compound	symmetry	method	result	experimental value
B2 ScAg	-	vdW-DF3-opt2	lattice constant a 3.399 Å	a = 3.412 Å (experimental lattice constant quoted from earlier work)
hcp Ru	-	BLYP	lattice constant a 2.767 Å; lattice constant c 4.351 Å	a = 2.706, c = 4.281 Å (hexagonal)
Cs3Sb2I9	P-3m1	hybrid DFT (HSE06)	lattice constant a 8.629 Å; lattice constant c 10.470 Å	a = 8.46, c = 10.398 Å (X-ray diffraction)
Co2MnSn	Fm-3m	BEEF-vdW	lattice constant a 6.018 Å	a = 5.999 Å (L2_1 Heusler)
Ba1 Cu1 F1 Se1	#129	vdW-DF-cx	lattice constant a 4.196 Å; lattice constant c 9.015 Å	a = 4.239, c = 9.122 Å
rock-salt HoN	-	BLYP	lattice constant a 4.929 Å	a = 4.875 Å (NaCl type)
beta-K₃AlF₆	-	SCAN	lattice constant a 13.190 Å; lattice constant c 8.524 Å	-
AuCu3-type LuPd₃	-	BEEF-vdW	lattice constant a 4.123 Å	a = 4.029 Å (diffraction)
tetragonal scheelite BiVO4	I41/a	revTPSS	lattice constant a 5.132 Å; lattice constant c 11.625 Å	a = 5.147, c = 11.722 Å (tetragonal scheelite type)
Pr1 Pt1	#62	revPBE	lattice constant a 7.498 Å; lattice constant b 4.662 Å; lattice constant c 5.823 Å	-
CsSbSe2	P21/c	DFT (PBE)	lattice constant a 8.050 Å; lattice constant b 10.268 Å; cell angle β 102.50 degrees	-
rock-salt CsF	Fm-3m	SCAN	lattice constant a 5.986 Å	a = 6 Å (rock-salt)
beta-Ge₃N₄	#176	revPBE	lattice constant a 8.169 Å; lattice constant c 3.129 Å	a = 8.038, c = 3.074 Å (β)
beta-SrCN₂	-	r2SCAN+rVV10	lattice constant a 3.947 Å; lattice constant c 15.091 Å	a = 3.973, c = 15.028 Å (293 K, diffraction)
Ti₂SnC MAX phase	#194	LAK	lattice constant a 3.193 Å; lattice constant c 13.850 Å	a = 3.163, c = 13.675 Å
aragonite-type PbCO₃	-	r2SCAN+D3	lattice constant a 6.035 Å; lattice constant b 5.183 Å; lattice constant c 8.530 Å	a = 6.141, b = 5.179, c = 8.492 Å (diffraction, on the paper's own axes)
Al1 Cu1 Te2	#122	revPBE	lattice constant a 6.145 Å; lattice constant c 12.193 Å	a = 5.976, c = 11.8 Å (chalcopyrite, 298 K)
gamma-CuTi-type ZrAg	-	r2SCAN0	lattice constant a 3.483 Å; lattice constant c 6.577 Å	a = 3.471, c = 6.603 Å (B11)
chernovite (YAsO₄)	-	HSEsol	lattice constant a 7.009 Å; lattice constant c 6.242 Å	a = 7.039, c = 6.272 Å (chernovite, single crystal)
HgIn2S4	Fd-3m	DFT-LDA	lattice constant a 10.771 Å	a = 10.83 Å (spinel)
Hf5Sn3	P63/mcm	AM05	lattice constant a 8.338 Å; lattice constant c 5.648 Å	a = 8.376, c = 5.737 Å (diffraction)
SbAs	R3m	r2SCAN0	lattice constant a 4.002 Å; lattice constant c 11.599 Å	a = 4.066, c = 10.889 Å (single crystal, 295 K, single-crystal X-ray diffraction)
S3 Ti1	#11	DFT (PBEsol)	lattice constant a 4.902 Å; lattice constant b 3.365 Å; lattice constant c 8.860 Å; cell angle β 97.15 degrees	a = 4.968, b = 3.401, c = 8.81 Å (295 K, powder X-ray diffraction, on the paper's own axes)
ThCr2Si2-type LaPd₂As₂	-	AM05	lattice constant a 4.276 Å; lattice constant c 10.361 Å	-